Computed values

With r²SCAN, we obtain for cobalt-site arsenic (As_Co) in L10 CoPt (1 in 16) (remark: doubtful: the cells may be in different spin or electronic states, so their differences needn't come from the stated change) an electronic density of states near the Fermi level (within about 0.4 eV) of 0.735 states/eV per atom and a degree of spin polarisation around E_F of -60.99 %. Calculations on Zn substituting for Co in ScNbCo4 in F-43m (1 in 16) with r²SCAN+rVV10 yield an electronic density of states near the Fermi level (within about 0.4 eV) of 1.188 states/eV per atom. With LDA, we obtain for the (11-20) surface of ZnAlAsS in #160 (9.8 Å film) (remark: doubtful: it includes the strain energy of another functional's geometry) a γ_surf of 0.71 J m-2. Calculations on neutral antisite arsenic on the indium sublattice (As_In) (site 2 of 4) in In2Ga2PAs3 in #6 (32-atom cell) with r²SCAN yield a mean radial displacement of the defect's first coordination shell (positive outward) of -0.013 Å and a maximum host-atom displacement of 0.068 Å. With HSE12s, we obtain for a neutral gold interstitial (Au_i) in Au12AgZn3 in #123 (32-atom cell) (remark: doubtful) an electronic density of states near the Fermi level (within about 0.4 eV) of 0.213 states/eV per atom. With HSE, we obtain for Cu2ZnI4 in #111 a calculated largest energy gap near the Fermi level of 2.755 eV and a calculated energy gap between occupied and unoccupied states of 2.755 eV. As measured, Cu2ZnI4 (I-42m) has a band gap of 3.1 eV (film, optical absorption). Calculations on MnFeCo4Ni4 in Pmm2 with HSE (remark: doubtful: it relaxed to a cell whose proportions differ from the given one's by over 8%) yield a mean atomic volume of 12.0 Å³ per atom. Calculations on copper metasilicate in #11 with HSE (remark: not the ground state; doubtful) yield a calculated largest energy gap near the Fermi level of 3.850 eV. Measurements on CuSiO3 (dehydrated dioptase, R-3) find a band gap of 3.52 eV (powder, 300 K, UV-VIS reflectance). With GGA-PBEsol, we obtain for the (100) surface of CsKPdH4 in #119 (15.2 Å film) a γ_surf of 0.14 J m-2. With GGA-PBEsol, we obtain for a neutral Au vacancy (8-fold site) in BaAu3Si in C2/m (30-atom cell) an electronic density of states near the Fermi level (within about 0.4 eV) of 0.371 states/eV per atom. With r²SCAN, we obtain for ruthenium-site antimony (Sb_Ru) in BaSrRu2O6 in #121 (1 in 6) an electronic density of states near the Fermi level (within about 0.4 eV) of 0.261 states/eV per atom, a degree of spin polarisation around E_F of -69.98 %, a net spin magnetic moment per cell of 9.003 μ_B and a maximum local spin moment of 1.212 μ_B. Calculations on K substituting for Ca in CaCu2O3 in Pmmn (1 in 8) with LDA (remark: doubtful: it includes the strain energy of another functional's geometry) yield a substitution energy E_sub of 3.60 eV. With LDA, we obtain for iridium-site palladium (Pd_Ir) in Y3Ir2RhZn3 in #189 (8.33% Pd) an electronic density of states near the Fermi level (within about 0.4 eV) of 0.497 states/eV per atom. With HSEsol, we obtain for a neutral scandium-site vacancy (V_Sc) (13-fold site) in Sc3Co2Ga in #123 (24-atom cell) an electronic density of states near the Fermi level (within about 0.4 eV) of 0.342 states/eV per atom, a degree of spin polarisation around E_F of 29.59 % and a maximum local spin moment of 1.458 μ_B. Calculations on Mo substituting for Fe in FeAl3Si2 in Pbcn (1 in 4) with r²SCAN yield an a of 6.139 Å, a cell length b of 6.144 Å, a cell length c of 9.435 Å, a ⟨d⟩ from the doped site to its 10 NNs of 2.553 Å and a volume change per atom of 4.281 %. Calculations on Ir2Ni3Pt9Ag2 in I4/mmm with PBEsol+DMFT yield a long-time d-shell moment in the paramagnet (maximum over sites) of 0.582 μ_B, a largest instantaneous d-electron local moment of 1.051 μ_B and a ratio of the quasiparticle effective mass to the band mass of 1.504. Calculations on MnAl6Si2 in #189 with SevenNet-0 (machine-learned potential) yield an elastic stiffness c44 of 17.13 GPa, an isotropic Poisson ratio (VRH) of 0.405, an aggregate compressional wave velocity V_P of 5.362 km/s, an aggregate shear-wave velocity V_S of 2.147 km/s and a Debye temperature from elastic wave velocities of 290.5 K. With rVV10, we obtain for U2S3OCl4 in R3m a mean atomic volume of 25.8 Å³ per atom. Calculations on Sn2PtSe6 in #148 with LDA yield a hole eff. mass (directional harmonic avg.) of 0.301 m₀. Calculations on the (11-20) surface of Ta2NbWC3 in #160 (6.2 Å film) with GGA-PBEsol yield a calculated band gap of 0.00 eV. With r²SCAN, we obtain for Pt substituting for Ni in Hf2NiAsP in P63/mmc (1 in 6) an a of 3.799 Å, a cell length c of 13.22 Å, a ⟨d⟩ from the doped site to its 3 NNs of 2.309 Å and a volume change per atom of 1.742 %. Calculations on Se substituting for As in SC16 GaAs in Pa-3 (1 in 16) with HSE (remark: doubtful: it includes the strain energy of another functional's geometry) yield a substitution energy E_sub of 0.22 eV. With HSE, we obtain for Fe5Ni6Ge in #71 a calculated band gap of 0.00 eV. Calculations on CdHgS2 in #122 with PET-OMat-S (machine-learned potential) yield a formation energy from the elements of -0.38 eV/atom.